DFT results

| Formula | Space group | Case | Theory | Calculated band gap [eV] | experiment |
|---|---|---|---|---|---|
| CdMg2Te3 | Cc | - | DD-PBE0 | 2.84 | - |
| anti-rutile dititanium nitride | - | - | LDA (VWN) | 0.00 | - |
| AgIrS2 | R-3m, no. 166 | - | LMBJ | 1.48 | - |
| anti-ReO3 copper nitride | - | +2.25% biaxial strain parallel to (001) | r2SCAN | 0.33 | unstrained Cu3N (Pm-3m): band gap 1.75 eV |
| Sc4PSe3 | Pm-3m, no. 221 | -2% biaxial strain parallel to (111) | TM | 0.00 | - |
| YGa4AlAs6 | P3m1 | - | vdW-DF3-opt1 | 0.39 | - |
| Al4PAsSb2 | Amm2, no. 38 | - | HSE06 | 1.30 | - |
| α-germanium selenide | - | -0.5% biaxial strain parallel to (001) | r2SCAN | 1.04 | unstrained GeSe (Pnma): band gap 1.0 eV (single crystal, optical absorption) |
| Zn5S2Se2Te | R3m, no. 160 | -1.5% biaxial strain parallel to (10-10) | HSE12+SOC | 1.30 | - |
| CdZnGe2Bi4 | I-4, no. 82 | - | rMS-RPBEl | 0.00 | - |
| L12 Fe3Pt | - | -1.5% biaxial strain parallel to (111) | PBEsol+DMFT | 0.00 | - |
| Li2AlGaSe4 | I-4 | - | PBEsol | 2.50 | - |
| MgLa2SiO6 | I4/m, no. 87 | - | HSE06 | 4.94 | - |
| YScAlN3 | P3m1, no. 156 | uniaxial strain ε = +0.8% along [1-100] | LC-ωPBE | 6.16 | - |
| CaZnOS | P63mc | +1.5% uniaxial strain along [11-20] | PBEsol | 2.69 | unstrained CaZnOS (P63mc): band gap 3.7 eV (experimental value quoted from Sambrook et al. 2007) |
| Y6Pd2LiAg3 | I4mm, no. 107 | - | BLYP | 0.00 | - |
| MgZn3Se4 | Pm | on the lattice of MgZn3S4 | PBEsol+U | 2.40 | - |
| BiRhI6 | C2, no. 5 | uniaxial strain ε = -1.5% along [100] | r2SCAN+D3(BJ) | 1.22 | - |
| InMnP | P4/nmm, no. 129 | - | PBEsol+DMFT | 0.00 | - |
| GeSi2 | I41/amd, no. 141 | ε_biax = +2.4% in the (001) plane, all other strains zero | HSEsol | 0.80 | - |
| Li2CaLa3Co3Cu3 | C2 | - | r2SCAN | 0.00 | - |
| TiSe (titanium monoselenide) | P-6m2, no. 187 | lattice fixed to that of TiS | GFN1-xTB (tight binding) | 0.00 | - |
| PdTeO3 | P21/m | +1% biaxial strain in the (001) plane, other dimensions held | DD-r2SCANH | 2.42 | - |
| Rb3NaAuICl2 | Pm | - | PBEsol | 3.01 | - |
| Ga2SbAs | P3m1, no. 156 | (3,3) superlattice | r2SCAN | 0.00 | GaAs0.5Sb0.5 (alloy, F-43m): band gap 0.81 eV |
| Ga2Al3P4As | Imm2 | at 2 GPa | evGW0@r2SCAN | 2.14 | - |
| SrPtGa | P63/mmc | - | r2SCAN | 0.00 | - |
| Au2BrI | P-421m, no. 113 | 0.5 GPa | LDA | 1.07 | - |
| Ti5NbCN5 | P3m1, no. 156 | - | r2SCAN+D3(BJ)-ATM | 0.00 | - |
| Sr2SiO4 (strontium orthosilicate) | Fddd, no. 70 | - | DD-r2SCANH | 7.55 | - |
| HfAu | P4/nmm, no. 129 | - | HISS | 0.00 | - |
| Mg2HfZrPt4 | P4/mmm, no. 123 | - | LDA | 0.00 | - |